DFT results

vdW-DF-C09 predicts that the (001) surface of ZnVO3 [P-1] (5.0 Å film) has a largest atomic spin magnetic moment of 0.940 Bohr magnetons.

OFR2 predicts that orthorhombic CuSiO3 [Pmma] (remark: not the ground state) has a largest atomic spin magnetic moment of 0.654 Bohr magnetons.

SOGGA gives monoclinic ZnGd2O4 [C2/m] a largest atomic spin magnetic moment of 6.781 Bohr magnetons.

GGA-PBEsol gives GdPdBi [F-43m] a largest atomic spin magnetic moment of 6.983 Bohr magnetons.

r2SCAN meta-GGA predicts that double perovskite CuIrSr2O6(100) surface (10.6 Å thick film) (remark: not the ground state) has a largest atomic spin magnetic moment of 1.192 Bohr magnetons.

r2SCAN meta-GGA gives monoclinic TiWHf2O8 [Pm] a largest atomic spin magnetic moment of 0.770 Bohr magnetons.

As measured, HFeO2 (α (goethite), Pnma) has an ordered moment of 4 μB (for Fe). r²SCAN+rVV10 predicts that epsilon-HFeO2 has a largest atomic spin magnetic moment of 4.193 Bohr magnetons.

GGA-PBEsol predicts that Cr on the Si site (Cr_Si) in high-pressure clinoenstatite (MgSiO3) [C2/c] (site fraction 1/8) (remark: doubtful: two programs disagree under PBEsol) has a largest atomic spin magnetic moment of 1.497 Bohr magnetons.

r²SCAN+D3(BJ)-ATM gives a neutral Ga vacancy (site 4 of 5) in In2Ga5AlP8 [P3m1] (48-atom cell) a largest atomic spin magnetic moment of 0.410 Bohr magnetons.

optB88-vdW gives orthorhombic CrLaS3(001) surface [Pnma] (13.0 Å thick film) a largest atomic spin magnetic moment of 3.055 Bohr magnetons.

HSE06 hybrid DFT gives P on the O site (P_O) in tetragonal Fr4OCl2 [I4/mmm] (site fraction 1/5) (remark: doubtful: differences from other cells or methods may come from unequal k-meshes, smearings or other settings) a largest atomic spin magnetic moment of 0.319 Bohr magnetons.

mTASK predicts that Sc2V2O7 [C2/m] has a largest atomic spin magnetic moment of 1.181 Bohr magnetons.

HSEsol gives monoclinic ZnIrSrO5 [C2/c] a largest atomic spin magnetic moment of 1.371 Bohr magnetons.

r2SCAN meta-GGA gives monoclinic VK2Br6(110) surface [C2/m] (11.7 Å thick film) a largest atomic spin magnetic moment of 1.083 Bohr magnetons.

GAM predicts that monoclinic NdH2O2Cl [P2_1/m] has a largest atomic spin magnetic moment of 3.082 Bohr magnetons.

Measurements on FePO4 (Pnma) find an ordered moment of 4.15 μB (for Fe, at 2 K, by neutron diffraction, on a powder). PBEsol+SOC predicts that FePO4 [C2221] (remark: not the ground state) has a largest atomic spin magnetic moment of 3.959 Bohr magnetons and a maximum magnitude of the site-projected orbital moment of 0.015 Bohr magnetons.

r²SCAN+D3(BJ)-ATM gives orthorhombic VK2Cl3F [Immm] (remark: not the ground state) a largest atomic spin magnetic moment of 2.386 Bohr magnetons.

DFT-LDA gives a two-dimensional crystal of monoclinic MoNbS3Se [Cm] (layer count 1) a largest atomic spin magnetic moment of 0.001 Bohr magnetons.

sX-LDA gives tetragonal NpOI [P4/nmm] a largest atomic spin magnetic moment of 3.990 Bohr magnetons.

r²SCAN+rVV10 predicts that MgMnF4 [C2/c] has a largest atomic spin magnetic moment of 4.442 Bohr magnetons.

vdW-DF-C09 predicts that Ba3Ti2MnO9 [P-3m1] has a largest atomic spin magnetic moment of 2.526 Bohr magnetons.

r²SCAN+rVV10 gives Bi on the Mo site (Bi_Mo) in MoO3-II (x_Bi = 12.5%) (remark: doubtful: differences from other cells or methods may come from unequal k-meshes, smearings or other settings) a largest atomic spin magnetic moment of 0.881 Bohr magnetons.

GGA-PBEsol gives monoclinic Mn3NaO6(100) surface [C2/m] (9.4 Å thick film) a largest atomic spin magnetic moment of 3.119 Bohr magnetons.

r2SCAN meta-GGA gives W on the Ge site (W_Ge) in orthorhombic ZnGeN2 (site fraction 1/8) (remark: doubtful) a largest atomic spin magnetic moment of 0.893 Bohr magnetons.